First-principles data

Q: What does r2SCAN+U shifted to the HSE06 gap give for RbK2CrF8 (space group P2/m)?
A: The E_onset (direct absorption, α = 1/μm) is 3.32 eV, the calculated excess of the optical onset over the energy gap is 0.06 eV, the E_onset (direct absorption, α = 10/μm) is 4.72 eV, the direct optical absorption coefficient α at λ = 589 nm is 0.00 per μm and the ideal solar cell efficiency for a 0.5 μm thick absorber with direct absorption only is 0.8 %.

Q: What does r²SCAN give for CoYP (space group I41md, No. 109)?
A: The Curie-Weiss temperature θCW is 69 K.

Q: What does r²SCAN give for KPO3NH3 (space group P21/c, No. 14) (T = 300 K)?
A: The κL,c is 1.7 W/m-K.

Task: estimate the r2SCAN+rVV10 and r2SCAN result for NdBr3 (space group Cmcm, No. 63).
Answer: effective mass of the hole polaron 2.2 m₀

Task: estimate the HSE result for electrons in orthorhombic Y2W3O12 (space group Pbcn).
Answer: S (300 K, doping 1e+21 cm⁻³) -50 μV/K

Task: estimate the GGA-PBE result for alpha-GeTe (space group R3m, No. 160).
Answer: isotropic shear modulus 23.5 GPa, E_iso 56.6 GPa, isotropic Poisson's ratio 0.205, elastic constant C11 86.7 GPa, elastic constant C12 17.1 GPa and elastic constant C13 17.7 GPa
In the lab, it shows a shear modulus of 23.4 GPa (ultrasonic pulse-echo time of flight), a Young's modulus of 50.9 GPa (resonant ultrasound spectroscopy at room temperature) and a Poisson's ratio of 0.27 (resonant ultrasound spectroscopy at room temperature).

Task: estimate the r²SCAN result for Au8Pt2Mg (space group C2/m, No. 12).
Answer: principal component of the electric field gradient at the platinum site 2.99 ×10²¹ V/m² and EFG asymmetry parameter η at the Pt site 0.77

Q: What does LAK give for cubic SrF2?
A: The elastic constant C44 is 33.8 GPa and the elastic constant C66 is 33.8 GPa.
Measurements on it find a C44 of 32.91 GPa (fluorite, single crystal, 77 K, ultrasonic).

Task: estimate the r2SCAN+rVV10 result for Au(001) on C(001) (diamond structure) (remark: this method failed its lab check).
Answer: wetting angle 36 deg

Task: estimate the r2SCAN + SOC result for VSrBaF6 (space group P-31c, No. 163).
Answer: magnetocrystalline anisotropy K 0.0054 MJ/m³ and magnetocrystalline energy 0.0055 meV per magnetic atom

Task: estimate the r2SCAN+rVV10 result for Ba2AuHfSe5 (space group Cmc21).
Answer: principal component of the electric field gradient at the gold site -26.0 ×10²¹ V/m², EFG asymmetry parameter η at the Au site 0.78, magnitude of the Au quadrupole coupling constant 343 MHz, highest-frequency Au NQR line 188 MHz and EFG asymmetry parameter η at the Hf site 0.38

Task: estimate the r²SCAN result for Au-197 Moessbauer spectrometry of Zn4AuIr3 (space group I4/mmm, No. 139).
Answer: quadrupolar splitting for Au -0.01 mm/s, principal component of the electric field gradient at the gold site -0.097 ×10²¹ V/m² and EFG asymmetry parameter η at the Au site 0.00